Calculated properties

GGA-PBEsol predicts that yttrium hexaboride (No. 221) ((001) biaxial strain, ε = +3%) has an average volume per atom of 10 Å³ per atom.
GGA-PBEsol predicts that TiSiC2 (No. 160) ((0001) biaxial strain, ε = -1%) has an average volume per atom of 11 Å³ per atom.
GGA-PBEsol gives shandite Sn2Rh3S2 (No. 166) an average volume per atom of 17 Å³ per atom.
Experiment gives unstrained ZnAl2O4 (Fd-3m) a volume of 9.44 Å³/atom (diffraction). PET-OMat-S (machine-learned potential) gives zinc aluminate spinel (No. 227) (under uniaxial strain of +0.8% in the [001] direction) an average volume per atom of 10 Å³ per atom.
In experiments on CuAu (P4/mmm), the volume is 14.39 Å³/atom (diffraction). PET-OMAD-S (machine-learned potential) gives tetra-auricupride (CuAu) an average volume per atom of 14 Å³ per atom.
PET-OMAD-S (machine-learned potential) gives WAl5 (P6322) an average volume per atom of 15 Å³ per atom.
In the lab, CdSe (P63mc) shows a volume of 28.05 Å³/atom (diffraction). GGA-PBEsol predicts that hexagonal cadmium selenide has an average volume per atom of 28 Å³ per atom.
GGA-PBEsol predicts that Cd2TeSe (Cm) has an average volume per atom of 31 Å³ per atom.